First-principles data

DFT-r2SCAN run on yttrium rhodium lead silicide Y4Rh4PbSi3 [I4mm] finished: volume per atom = 19.9 Å3/atom
DFT-HSE06 run on hexagonal perovskite Ba5Ta4O15, +1.6% uniaxial deformation along [1-100] (remark: without LO-TO splitting) finished: highest optical phonon frequency at Γ = 874 cm-1
DFT-HSE06 run on cesium cadmium zirconium oxide Cs2CdZrO4 [I-4] finished: volume per atom = 22.1 Å3/atom
DFT-PBEsol run on gallium niobium oxide GaNbO4 [I-4], -1% uniaxial deformation along [110] (remark: without LO-TO splitting) finished: highest optical phonon frequency at Γ = 1014 cm-1
optB88-vdW run on Ti2Pd2Ni2InAl [P-4m2] (remark: doubtful: it includes the strain energy of another functional's geometry) finished: heat of formation = -0.55 eV atom⁻¹
DFT-r2SCAN run on Nb-Ta-Ru compound NbTaRu4 [Amm2] finished: mean interatomic distance between ruthenium and its 8 nearest neighbouring atoms = 2.750 angstrom
GW (G₀W₀@r²SCAN) run on scandium silver oxide ScAgO2 [P63/mmc] finished: calculated VBM–CBM gap = 3.71 eV [lab value: ScAgO2 (R-3m): optical gap 3.8 eV (powder, diffuse reflectance)]
DFT-PBEsol run on TiSi5C6 [P3m1] finished: volume per atom = 10.7 Å3/atom